BaSi₆ in No. 63
functional: DFT-r2SCAN
lattice parameter along the a axis: 4.482 angstrom
lattice constant b: 10.40 angstrom
lattice constant c: 12.05 angstrom
experiment: a = 4.485, b = 10.375, c = 11.969 Å (X-ray powder diffraction, on the paper's own axes)

Sn₇Ge₃Si₄ in No. 8
functional: DFT-r2SCAN
lattice parameter along the a axis: 7.406 angstrom
lattice constant b: 4.271 angstrom
lattice constant c: 24.89 angstrom

Lu₃Au₃Sb₄ in No. 220
functional: DFT-r2SCAN
lattice parameter along the a axis: 9.792 angstrom
experiment: a = 9.723 Å (Au3Y3Sb4 type)

Ta₃Ti₂VC₆ in No. 2
functional: DFT-r2SCAN
lattice parameter along the a axis: 3.100 angstrom
lattice constant b: 5.341 angstrom
lattice constant c: 8.173 angstrom